DFT results

With r2SCAN+rVV10, we obtain for bcc Fe (Im-3m, #229) an elastic stiffness coefficient c12 of 150.3 GPa, an elastic stiffness coefficient c44 of 104.9 GPa and a maximum local spin moment of 2.778 μ_B. In experiments on it, the C12 is 141 GPa (α, single crystal), the C44 is 114 GPa (single crystal, 300 K) and the ordered moment is 2.2 μB (bcc, for Fe, 0 K, neutron diffraction).

With r2SCAN, we obtain for Ni (Fm-3m) (started as Fmmm) an elastic stiffness coefficient c12 of 181.8 GPa, an elastic stiffness coefficient c44 of 146.3 GPa, a maximum local spin moment of 0.721 μ_B, an energy relative to the face-centred cubic (fcc) structure of 0.00 meV atom⁻¹, a Poisson's ratio νH in the Hill approximation of 0.296 and a polycrystalline P-wave velocity of 6.309 km s⁻¹. As measured, Ni (Fm-3m) has a C12 of 147.3 GPa (fcc), a C44 of 124.7 GPa (cubic, single crystal, 298 K), an ordered moment of 0.6 μB (fcc, for Ni, 0 K, neutron diffraction), a Poisson's ratio of 0.31 (polycrystal, 295 K) and a longitudinal speed of sound of 5810 m/s (fcc, 293 K).

Calculations on Co (Fm-3m) with PBEsol yield an elastic stiffness coefficient c12 of 196.9 GPa, an elastic stiffness coefficient c44 of 166.3 GPa and a maximum local spin moment of 1.701 μ_B. Experimentally, it has a C12 of 160 GPa (298 K) and a C44 of 92 GPa (298 K). Experimentally, Co (cubic close-packed (fcc), nanocrystalline, Fm-3m) has an ordered moment of 1.8 μB (film, 21.6 nm, for Co, 300 K, SQUID magnetometry).

With PBE, we obtain for L12 Pd3Fe (Pm-3m, #221) an elastic stiffness coefficient c12 of 142.0 GPa, an elastic stiffness coefficient c44 of 92.14 GPa, a maximum local spin moment of 3.250 μ_B, a Poisson's ratio νH in the Hill approximation of 0.325, a polycrystalline P-wave velocity of 4.954 km s⁻¹ and a transverse sound velocity vt of the polycrystalline aggregate of 2.521 km s⁻¹. In the lab, it shows a C44 of 90 GPa (L12 ordered (Cu3Au type), 80 K) and an ordered moment of 2.73 μB (ordered AuCu3 type, for Fe).